At the r2SCAN+D3 level, B2 MgAg shows a lattice constant a of 3.274 Å. When it is measured, a = 3.287 Å (CsCl type (B2)).
According to optB88-vdW, LuPd3 (Pm-3m) has a volume of 17 Å³/atom. As measured, LuPd3 (Pm-3m) has a volume of 16.35 Å³/atom (diffraction).
According to r2SCANh, face-centered tetragonal indium has a lattice constant a of 3.279 Å and a lattice constant c of 4.849 Å. In the lab, it shows a = 4.594 Å (A6, 293 K).
At the rev-vdW-DF2 level, spinel mercury chromium sulfide shows a formation energy of -0.6 eV/atom.
At the r2SCAN+rVV10 level, Rb2Cu2TiS4 (P42/mcm) shows a volume of 23 Å³/atom. When Rb2Cu2TiS4 (P42/mcm) is measured, the volume is 22.95 Å³/atom (153 K, diffraction).
At the r2SCAN+D4 level, marshite (copper(I) iodide) shows an elastic constant C33 of 58.2 GPa, an elastic constant C44 of 22.9 GPa and an elastic constant C66 of 22.9 GPa. Experimentally, CuI (F-43m) has a C44 of 18.2 GPa (sphalerite).
At the PBEsol level, α-phosphorus sesquisulfide shows a volume of 25 Å³/atom. In experiments on it, the volume is 24.29 Å³/atom (diffraction).
According to G0W0 from r2SCAN, zinc-blende indium phosphide (on the r2SCAN+rVV10 structure) has a theoretical band gap of 1.4 eV. Measurements on it find a band gap of 1.35 eV (300 K).
At the PBE level, CsNbB2O6 (Pmn21) shows a volume of 15 Å³/atom. As measured, it has a volume of 14.58 Å³/atom (diffraction).
At the vdW-DF3-opt2 level, gamma-tungsten trioxide shows a lattice constant a of 7.457 Å, a lattice constant b of 7.407 Å, a lattice constant c of 10.524 Å and a cell angle β of 133.68 degrees. When it is measured, a = 7.297, b = 7.528, c = 7.68 Å (monoclinic, powder, P21/n setting, XRD Rietveld refinement, on the paper's own axes).
At the PBE level, monoclinic indium niobate shows a lattice constant a of 4.895 Å, a lattice constant b of 5.875 Å, a lattice constant c of 5.200 Å and a cell angle β of 91.05 degrees. Experimentally, it has a = 4.836, b = 5.771, c = 5.144 Å (powder X-ray diffraction, on the paper's own axes).
At the r2SCAN with independent particles and r2SCAN's gap level, wurtzite zinc oxide (on the r2SCAN structure) shows an electronic permittivity of 4.37. As measured, it has an electronic permittivity of 3.75 (wurtzite).
According to HISS, BaCu2GeS4 (P3121) (on the r2SCAN structure) has a theoretical band gap of 2.9 eV. When it is measured, the band gap is 2.49 eV (UV-vis diffuse reflectance).
At the BEEF-vdW, with its ensemble's spread level, K2Si2O5 (potassium disilicate) (Cc) shows a formation energy of -2.5 eV/atom. As measured, it has a formation enthalpy of -2508.7 kJ/mol (monoclinic, 298 K).
At the r2SCAN+D4 level, C-type yttrium oxide shows a volume of 15 Å³/atom. When it is measured, the volume is 14.91 Å³/atom (diffraction).
At the r2SCAN0 level, Heusler Co2MnSi shows a lattice constant a of 5.757 Å. When it is measured, a = 5.645 Å (Heusler).
According to rVV10, cubic BAs (F-43m) has an elastic constant C33 of 259 GPa, an elastic constant C44 of 142 GPa and an elastic constant C66 of 142 GPa. In experiments on it, the C44 is 149 GPa (cubic, single crystal, 298 K).
At the PBEsol level, Cr3Ir (Pm-3n) shows a longitudinal speed of sound of 6.22 km/s, a transverse speed of sound of 3.15 km/s and a Debye temperature of 456 K. When Cr3Ir (Pm-3n) is measured, the Debye temperature is 449 K (calorimetric, specific heat).
At the PBE0 level, rock-salt potassium chloride (Fm-3m) shows a theoretical band gap of 7.2 eV. Experimentally, KCl (Fm-3m) has a band gap of 8.5 eV (NaCl type).
According to PBE0, orthorhombic perovskite strontium hafnate (Pnma) (on the r2SCAN structure) has a theoretical band gap of 6.6 eV. Measurements on SrHfO3 (Pnma) find a band gap of 6.1 eV (film, spectroscopic ellipsometry).
At the PBE0 level, SnF4 (I4/mmm) shows a lattice constant a of 4.092 Å and a lattice constant c of 8.367 Å. In experiments on it, a = 4.048, c = 7.93 Å (SnF4 type).
At the LAK level, Heusler Pd2ZrAl shows a formation energy of -0.7 eV/atom.
At the optB88-vdW level, face-centered cubic silver shows a bulk modulus of 97 GPa. As measured, it has a bulk modulus of 100 GPa (approximate value).
According to PBEsol, Reuss's bound at 300 K, on the crystal relaxed again in that, alpha-tin has a bulk modulus of 40 GPa. In experiments on it, the bulk modulus is 43 GPa (diamond cubic (alpha)).